## GeSb in Fm-3m
LDA results
volume: 23.1 Å^3/atom

## Ge3Si (100) in C2/m, No. 12, 13.0 Å layer with hydrogen surface passivation
PBEsol results
CBM depth below vacuum: 3.81 eV

## SnSSe in P-3m1, No. 164, 2D sheet, 1-layer
PBE+D3(BJ) results
remark: doubtful
CBM depth below vacuum: 5.36 eV

## GeSi5C2 (11-20) in R3m, No. 160, t_film = 6.5 Å
PBEsol results
ionisation energy: 4.57 eV

## Cd3SeTe2 in Cm
PET-OMat-S (machine-learned potential) results
volume: 34.1 Å^3/atom

## α-cristobalite SiO2 in P41212, neutral Si vacancy, 24-atom cell, Si-rich
PBEsol results
remark: doubtful: it includes the strain energy of another functional's geometry
formation energy E_f: 16.10 eV

## LiSrB3S6 in Cc, No. 9
r2SCAN results
remark: doubtful: it includes the strain energy of another functional's geometry
formation energy: -1.06 eV per atom

## TaTi3O8 in Pmmm, No. 47
r2SCAN results
D(E) averaged from about 0.4 eV below to about 0.4 eV above E_F: 0.505 states/eV per atom

## tetragonal WSi2 in I4/mmm, Ge substituting for Si, 1 in 18
PBEsol results
D(E) averaged from about 0.4 eV below to about 0.4 eV above E_F: 0.133 states/eV per atom

## SnSi3Ge4 in P-43m, No. 215, V_Ge^× defect, supercell size: 32 atoms, reference: pure elements
PBEsol results
formation energy E_f: 2.06 eV

## TiNbSi4 (110) in F222, No. 22, t_film = 4.1 Å
LDA results
D(E) averaged from about 0.2 eV below to about 0.2 eV above E_F: 0.769 states/eV per atom

## SnGeSi in P3m1, No. 156, V_Sn^× defect (next to 4 Ge), supercell size: 24 atoms, reference: pure elements
r2SCAN results
formation energy E_f: 2.69 eV

## antiperovskite Sc3SnC, Sc_i^× defect, 35-site supercell
PBEsol results
D(E) averaged from about 0.4 eV below to about 0.4 eV above E_F: 0.564 states/eV per atom

## BN in P-6m2, No. 187
HSE06@PBE results
computed band gap: 5.63 eV
experimental value: optical gap 6.04 eV (deep-UV cryogenic micro-photoluminescence of the exciton)

## Co2NiSi6 in C2/m, No. 12, Zn_Ni defect, 1 of 4 replaced
optB88-vdW results
D(E) averaged from about 0.4 eV below to about 0.4 eV above E_F: 0.217 states/eV per atom

## 2H-WSe2, Bi_Se defect, 1 of 16 replaced
PBE results
remark: doubtful
net magnetic moment of the simulation cell (spin only): 0.060 Bohr magnetons
largest atomic spin magnetic moment: 0.006 Bohr magnetons

## ZrN (10-10) in P63/mmc, No. 194, t_film = 11.0 Å
PBE results
remark: doubtful: it includes the strain energy of another functional's geometry
surface energy: 1.58 J/m^2

## MoGeSi in I4mm, neutral Ge-on-Mo antisite, 27-atom cell, from the pure elements
PBE results
formation energy E_f: 4.54 eV

## Si2Ge2H, 2D sheet
r2SCAN results
CBM depth below vacuum: 3.56 eV

## SnSiO4 in Cmmm, No. 65, F_O defect (next to 1 Si), biaxial ε_∥ = +0.8% on (001) ≡ {001}_tet, doping level 1/16
PBEsol results
computed largest gap near E_F: 1.428 eV
computed highest occupied to lowest unoccupied eigenvalue gap: 0.000 eV

## β-Si3N4, S_N defect (site 1 of 2), 1 of 16 replaced
PBE results
remark: doubtful
substitution energy E_sub: 5.45 eV

## defect chalcopyrite ZnGa2S4 in I-4, No. 82, Si_Ga defect (site 1 of 2), 1 of 10 replaced
PBE results
substitution energy E_sub: 2.08 eV

## TlI in Fm-3m, No. 225
PET-OMat-S (machine-learned potential) results
volume: 45.1 Å^3/atom
experimental value: TlI (Pm-3m): volume 36.99 Å³/atom (diffraction)

## PdZn, (101) film, about 9 Å thick, with Au for the outermost Zn
r2SCAN results
D(E) averaged from about 0.2 eV below to about 0.2 eV above E_F: 0.267 states/eV per atom